DFT results

Task: estimate the PBE+D3(BJ) result for I substituting for Se in Hf5S8Se2 (space group P-3m1) (1 in 6).
Answer: a-axis lattice constant 3.627 Å, lattice constant c 29.30 Å, mean dopant-site bond length (CN = 3) 2.948 Å and volume change per atom 0.891 %

Task: estimate the DFT-PBEsol result for a lithium atom occupying a zinc lattice site in monoclinic Zn2Mg3O5 (space group C2/m) (1 in every 6 substituted).
Answer: a-axis lattice constant 9.909 Å, unit-cell edge length b 2.975 Å, lattice constant c 7.305 Å, mean dopant-site bond length (CN = 6) 2.157 Å and volume change per atom -1.147 %

Task: estimate the DFT-PBE result for rhombohedral InYO3 (space group R3c).
Answer: a-axis lattice constant 5.685 Å, lattice constant c 14.96 Å, mass density 5.992 g/cm^3, mean distance to the closest neighbouring atom 2.172 Å and mean Y–neighbor distance (6 nearest neighbors) 2.299 Å

In experiments on TiS3 (P21/m), a = 4.948, b = 3.379, c = 8.748 Å (single crystal, single-crystal X-ray diffraction, on the paper's own axes).
Q: What does r2SCAN+D3(BJ) give for TiS3 (space group P21/m)?
A: The a-axis lattice constant is 4.977 Å, the unit-cell edge length b is 3.398 Å and the lattice constant c is 8.780 Å.